First-principles data

Within r2SCAN+U, MnW3(PO4)6 (R3, no. 146) is found to have an energy of formation of -2.3 eV per atom.
Sr2Rh4Sn3Sb (P-4m2, no. 115) was studied in r2SCAN meta-GGA, where its energy of formation equals -0.7 eV per atom.
Within r2SCAN meta-GGA, BaPdPtGa2 (P4/nmm, no. 129) is found to have an energy of formation of -0.8 eV per atom.
TiTa2W (Fm-3m, no. 225) was studied in r2SCAN meta-GGA, where its energy of formation equals 0.0 eV per atom.
La2RhCu3Ge4 (P-4m2) was studied in r2SCAN meta-GGA, where its energy of formation equals -0.6 eV per atom.
Within r2SCAN+rVV10, C4H9NO4S (Pc) is found to have an energy of formation of -0.6 eV per atom.
Ti2IrTe6 (C2/m, no. 12) was studied in r2SCAN+rVV10, where its energy of formation equals -0.6 eV per atom.
Ag6Zn2Al (C2/c, no. 15) was studied in r2SCAN meta-GGA, where its energy of formation equals 0.0 eV per atom.
Within r2SCAN meta-GGA, Ba2CrO5 (C2/m, no. 12) is found to have an energy of formation of -2.6 eV per atom.
Within r2SCAN meta-GGA, K2Pt(NO2)4Br2 (P21/c, no. 14) is found to have an energy of formation of -0.7 eV per atom.
Within r2SCAN+rVV10, CsInBrCl (R3m, no. 160) is found to have an energy of formation of -1.4 eV per atom.
Within r2SCAN meta-GGA, cubic Na3AlH6 is found to have an energy of formation of -0.2 eV per atom. Experiment gives Na3AlH6 (P21/c) a formation enthalpy of -238 kJ/mol.
Within r2SCAN+rVV10, Cs2Se (Fdd2) is found to have an energy of formation of -1.2 eV per atom.
Sr2BiCuO6 (C2/m) was studied in r2SCAN meta-GGA, where its energy of formation equals -1.8 eV per atom.
ZrTa6Sn6 (P6/mmm, no. 191) was studied in r2SCAN meta-GGA, where its energy of formation equals -0.2 eV per atom.
In3Se (R-3m, no. 166) was studied in r2SCAN+rVV10, where its energy of formation equals -0.3 eV per atom.
TlCrSnBr6 (P312, no. 149) was studied in r2SCAN+U+rVV10, where its energy of formation equals -0.9 eV per atom.
Within r2SCAN+rVV10, La2AtBr5 (Pm, no. 6) is found to have an energy of formation of -2.2 eV per atom.
Within r2SCAN meta-GGA, ordered LiHf0.5Ti0.5RhSn (P-4m2, no. 115) is found to have an energy of formation of -0.7 eV per atom.
Zr2Rh4Ga3 (C2/m, no. 12) was studied in r2SCAN meta-GGA, where its energy of formation equals -0.8 eV per atom.
Ag2HfS3 (C2/m, no. 12) was studied in r2SCAN meta-GGA, where its energy of formation equals -0.9 eV per atom.
LaMgPd2P2 (P-3m1, no. 164) was studied in r2SCAN meta-GGA, where its energy of formation equals -1.1 eV per atom.
(C4H4N2)(C6H2O2F4) (P-1, no. 2) was studied in r2SCAN+rVV10, where its energy of formation equals -0.5 eV per atom.
SrCu2GeSe4 (Pmn21, no. 31) was studied in r2SCAN+rVV10, where its energy of formation equals -0.7 eV per atom.
Within r2SCAN meta-GGA, K3CaIrO6 (R-3c) is found to have an energy of formation of -1.6 eV per atom.
Within r2SCAN meta-GGA, Sr2Ni3CuGe4 (P-4m2, no. 115) is found to have an energy of formation of -0.4 eV per atom.
Zr3NiIr2InGa2 (Amm2) was studied in r2SCAN meta-GGA, where its energy of formation equals -0.8 eV per atom.
Within r2SCAN meta-GGA, MnNiIr2 (I-4m2, no. 119) is found to have an energy of formation of -0.2 eV per atom.
Within r2SCAN meta-GGA, CeTcAsN (P4/nmm, no. 129) is found to have an energy of formation of -1.1 eV per atom.
PaU2O8 (Pmma, no. 51) was studied in r2SCAN meta-GGA, where its energy of formation equals -3.5 eV per atom.
C8H12Br4CuN6 (P21/c) was studied in r2SCAN+rVV10, where its energy of formation equals -0.2 eV per atom.
BaCa2ZnO4 (Cmcm, no. 63) was studied in r2SCAN meta-GGA, where its energy of formation equals -2.7 eV per atom.